Computed values

Within DFT (PBEsol), tetragonal ordered Ta0.5Nb0.5Co3 (P4/mmm, no. 123) (+2.4% biaxial strain in the (100) plane) is found to have a D(E) averaged from about 0.2 eV below to about 0.2 eV above EF of 1.096 states/eV per atom. Within DFT-LDA, orthorhombic ordered W0.5Mo0.5N (Pmma, no. 51) (+2% uniaxial strain along [010]) is found to have a D(E) averaged from about 0.2 eV below to about 0.2 eV above EF of 0.424 states/eV per atom. 1T-titanium diselenide (at 4.5 GPa) was studied in PBE+D3(BJ), where its D(E) averaged from about 0.2 eV below to about 0.2 eV above EF equals 0.317 states/eV per atom and its mean magnitude of the group velocity on the Fermi surface equals 4.729 10⁵ m/s. Within DFT-LDA, hexagonal TiAlGeN (P-6m2, no. 187) (at 1.5 GPa) (remark: doubtful) is found to have a D(E) averaged from about 0.2 eV below to about 0.2 eV above EF of 0.297 states/eV per atom. Within PBEsol+SOC, rhombohedral AlLiPCl (R3m, no. 160) (on the lattice of LiAlPBr) is found to have a D(E) averaged from about 0.2 eV below to about 0.2 eV above EF of 0.418 states/eV per atom and a mean magnitude of the group velocity on the Fermi surface of 2.204 10⁵ m/s. Within PBE+D3(BJ)-ATM+SOC, body-centered cubic molybdenum is found to have a D(E) averaged from about 0.2 eV below to about 0.2 eV above EF of 0.610 states/eV per atom, a mean magnitude of the group velocity on the Fermi surface of 7.992 10⁵ m/s, a Voigt–Reuss–Hill shear modulus of 127.6 GPa, an E_VRH of 331.6 GPa, an elastic stiffness c11 of 488.2 GPa and an elastic stiffness c12 of 169.1 GPa. As measured, Mo (Im-3m) has a shear modulus of 117 GPa (297 K), a Young's modulus of 332 GPa (nanoindentation), a C11 of 460 GPa (single crystal, 293 K, ultrasonic) and a C12 of 176 GPa (single crystal, 293 K, ultrasonic). Within DFT-LDA, MoSiC2 (P63mc) (-2% biaxial strain in the (0001) plane) is found to have a D(E) averaged from about 0.2 eV below to about 0.2 eV above EF of 0.415 states/eV per atom. MgCu2-type Fe2Zr (-2.25% uniaxial strain along [110]) was studied in DFT (PBE), where its D(E) averaged from about 0.2 eV below to about 0.2 eV above EF equals 0.856 states/eV per atom, its DOS spin polarization near EF equals -15.40 % and its highest spin magnetic moment among all atomic sites equals 1.771 μ_B. Experiment gives unstrained Fe2Zr (MgCu2 type, Fd-3m) an ordered moment of 1.56 μB (for Fe). Within r2SCAN meta-GGA, orthorhombic ZnLaLiAs2 (Pmmm, no. 47) (at 5 GPa) (remark: doubtful) is found to have a D(E) averaged from about 0.2 eV below to about 0.2 eV above EF of 0.279 states/eV per atom. hexagonal TlGeN2 (P6_3/mmc, no. 194) was studied in DFT (PBEsol), where its D(E) averaged from about 0.2 eV below to about 0.2 eV above EF equals 0.344 states/eV per atom. Within DFT (PBEsol), WC-type molybdenum mononitride (+2.4% biaxial strain in the (0001) plane) is found to have a D(E) averaged from about 0.2 eV below to about 0.2 eV above EF of 0.552 states/eV per atom, a mean magnitude of the group velocity on the Fermi surface of 6.098 10⁵ m/s, an E_strained − E_unstrained of 22.85 meV/atom and a mean in-plane stress σ∥ (positive = tensile) of 15.28 GPa. trigonal AgCo (P3m1, no. 156) (-1.5% biaxial strain in the (0001) plane) was studied in DFT-LDA, where its D(E) averaged from about 0.2 eV below to about 0.2 eV above EF equals 0.605 states/eV per atom, its mean magnitude of the group velocity on the Fermi surface equals 4.609 10⁵ m/s, its DOS spin polarization near EF equals -47.16 % and its highest spin magnetic moment among all atomic sites equals 1.631 μ_B. Within DFT (PBE), AgAl (R-3m) is found to have a D(E) averaged from about 0.2 eV below to about 0.2 eV above EF of 0.322 states/eV per atom and a mean magnitude of the group velocity on the Fermi surface of 10.04 10⁵ m/s. Within DFT-LDA, Ag2In (Cm) (+2.4% biaxial strain in the (001) plane) is found to have a D(E) averaged from about 0.2 eV below to about 0.2 eV above EF of 0.254 states/eV per atom. Within r2SCAN meta-GGA, cubic AgSb3 (Pm-3m, no. 221) (on the lattice of AgBi3) is found to have a D(E) averaged from about 0.2 eV below to about 0.2 eV above EF of 0.755 states/eV per atom. rhombohedral Sn4RuMn3 (R3, no. 146) (at 4 GPa) was studied in DFT (PBE), where its D(E) averaged from about 0.2 eV below to about 0.2 eV above EF equals 0.507 states/eV per atom and its highest spin magnetic moment among all atomic sites equals 2.623 μ_B.